First-principles data

At the rev-vdW-DF2 level, substitutional iodine on the tellurium site (next to 6 Ge) in Sc<sub>2</sub>Ge<sub>2</sub>Te<sub>5</sub> (P-3m1, trigonal) (on 1 of 20 sublattice sites) (remark: doubtful) shows a cell length c of 17.15 Å.
At the DFT-PBE level, N substituting for O in Cu2CaO2 (I41/amd) (25% N) shows a cell length c of 9.695 Å, an average distance from the dopant site to its 2 nearest neighbors of 1.832 Å and a ΔV/V (per-atom volumes) of -0.527 %.
According to DFT-PBE, Ag2ReTcO8 (I-4) (remark: doubtful) has a cell length c of 11.60 Å and an average distance from Re to its 4 nearest neighbors of 1.749 Å.
At the DFT-PBE level, α-tungsten trioxide (P4/nmm, tetragonal) (remark: doubtful) shows a cell length c of 4.015 Å. Experiment gives it a = 5.25, c = 3.915 Å (tetragonal, above 700 °C).
At the DFT-r2SCAN level, substitutional antimony on the zinc site (4-fold site) in Sn<sub>3</sub>Zn<sub>2</sub>O<sub>8</sub> (P6<sub>3</sub>mc, hexagonal) (on 1 of 4 sublattice sites) (remark: doubtful) shows a cell length c of 9.322 Å.
At the DFT-PBE level, hcp zinc (P6<sub>3</sub>/mmc, hexagonal) (remark: doubtful) shows a cell length c of 5.041 Å. Experimentally, it has a = 2.664, c = 4.945 Å (hcp).
At the DFT-PBEsol level, praseodymium (P6<sub>3</sub>/mmc, hexagonal) shows a cell length c of 5.462 Å and a calculated density of 10.20 g/cm³. Experimentally, Pr (hex, P63/mmc) has a density of 6.77 g/cm³.
At the DFT-PBEsol level, ZnGeHf<sub>2</sub>O<sub>6</sub> (R3, rhombohedral) (remark: doubtful) shows a cell length c of 14.20 Å.
According to DFT-PBE, Cs2O (R-3m) (remark: doubtful) has a cell length c of 22.76 Å. Experiment gives it a = 4.256, c = 18.99 Å (X-ray powder diffraction).
At the DFT-r2SCAN level, substitutional tellurium on the phosphorus site (9-fold site) in Co<sub>6</sub>LiP<sub>4</sub> (P-6m2, hexagonal) (25% Te substitution) (remark: doubtful) shows a cell length c of 3.317 Å.
At the DFT-PBE level, substitutional germanium on the aluminum site (4-fold site) in Al<sub>4</sub>CoRu (R-3m, rhombohedral) (25% Ge substitution) (remark: doubtful) shows a cell length c of 19.90 Å.
According to DFT-PBE, substitutional lead on the antimony site in NaSb<sub>3</sub>F<sub>10</sub> (P6<sub>3</sub>, hexagonal) (on 1 of 6 sublattice sites) has a cell length c of 7.910 Å, an average distance from the dopant site to its 3 nearest neighbors of 2.357 Å and a ΔV/V (per-atom volumes) of -0.178 %.
At the DFT-PBEsol level, substitutional gallium on the gold site in Au<sub>2</sub>Ag (Immm, orthorhombic) (25% Ga substitution) (remark: doubtful) shows a cell length c of 8.530 Å and a ΔV/V (per-atom volumes) of -0.972 %.
According to PBE+D3(BJ), W<sub>2</sub>Ta<sub>2</sub>O<sub>11</sub> (R-3m, rhombohedral) (remark: doubtful) has a cell length c of 25.48 Å.
According to DFT-PBEsol, substitutional gallium on the silicon site (3-fold site) in Si<sub>2</sub>CGe (P6<sub>3</sub>mc, hexagonal) (25% Ga substitution) has a cell length c of 12.23 Å.
According to DFT-PBEsol, substitutional gold on the copper site (8-fold site) in CaCu5-type Cu<sub>5</sub>La (P6/mmm, hexagonal) (10% Au substitution) has a cell length c of 4.101 Å, an average distance from the dopant site to its 8 nearest neighbors of 2.621 Å and a ΔV/V (per-atom volumes) of 3.317 %.